First-principles data

* Mg$_{3}$CuGa$_{3}$ in C2/m: r2SCAN calculated band gap 0.00 eV
* NpS in Fm-3m: HSE06 calculated band gap 0.00 eV
* Rb$_{2}$ZnSnBr$_{6}$ in R$\bar{3}$: r2SCAN+rVV10 calculated band gap 1.67 eV
* Cs$_{2}$RbMoBr$_{6}$ in Fm$\bar{3}$m: HSE06 calculated band gap 3.51 eV
* Ba4Mg(CN2)4F2 in P21/c: HSE06 calculated band gap 4.96 eV
* Pt$_{2}$BrCl in R3m: r2SCAN+rVV10 calculated band gap 1.09 eV
* barium magnesium pyrophosphate in P2$_{1}$/c: HSE06 calculated band gap 7.29 eV
* SrCaCuSb$_{2}$ in Cmc2$_{1}$: r2SCAN+rVV10 calculated band gap 0.00 eV
* Rb$_{3}$ErY$_{2}$Se$_{6}$ in C2/m: HSE06 (remark: 4f levels left out) calculated band gap 2.76 eV
* C7H6CoN4 in C2/c: r2SCAN+rVV10 calculated band gap 2.14 eV
* YbIr$_{2}$Si$_{2}$ in I4/mmm: HSE06 calculated band gap 0.00 eV
* Cs3Ag3Ta2S8 in C2: HSE06 calculated band gap 3.11 eV
* Na$_{2}$LaPuS$_{4}$ in P2/m: HSE06 calculated band gap 2.20 eV
* SrCu$_{2}$BS$_{4}$ in I$\bar{4}$2m: HSE06 calculated band gap 0.00 eV
* InSI in P21/c: HSE06 calculated band gap 2.90 eV
* BiTeSe3 in P21/m: HSE06 calculated band gap 0.00 eV
* BiCl$_{2}$F in Immm: HSE06 calculated band gap 3.66 eV
* RbLu(SeO$_{3}$)$_{2}$ in P6$_{3}$mc: HSE06 calculated band gap 6.26 eV
* In$_{2}$GeS in I$\bar{4}$2d: HSE06 calculated band gap 0.69 eV
* C$_{5}$H$_{4}$O$_{3}$ in P2$_{1}$2$_{1}$2$_{1}$: HSE06 calculated band gap 4.98 eV
* MgB$_{2}$S$_{4}$ in P2$_{1}$/c: HSE06 calculated band gap 4.03 eV
* PbMnCr$_{2}$O$_{8}$ in C2/m: HSE06 calculated band gap 2.22 eV
* CsRbK$_{2}$Sb$_{2}$O$_{5}$ in Cm: HSE06 calculated band gap 3.95 eV
* NaTlOsCl$_{6}$ in C2: r2SCAN+rVV10 calculated band gap 0.36 eV
* BeGeN$_{2}$ in Pna2$_{1}$: GW (G0W0@r2SCAN) calculated band gap 5.53 eV; vs measured: BeGeN2 (Pmc21): band gap 4.9 eV (powder, diffuse reflectance)
* CeCdV$_{2}$O$_{8}$ in I$\bar{4}$m2: HSE06 calculated band gap 3.25 eV
* InNpCl$_{5}$ in C2/c: HSE06 calculated band gap 2.46 eV
* MgGaAlTe4 in I-4: HSE06 calculated band gap 2.25 eV
* Al$_{3}$B$_{28}$ in P1: HSE06 calculated band gap 0.00 eV
* SrPt$_{3}$Si$_{2}$ in P6/mmm: HSE06 calculated band gap 0.00 eV
* EuFe$_{2}$P$_{2}$ in I4/mmm: HSE06 calculated band gap 0.00 eV; vs measured: band gap 0 eV (metallic, no gap)
* Rb$_{2}$AuNbS$_{4}$ in Fddd: HSE06 calculated band gap 2.35 eV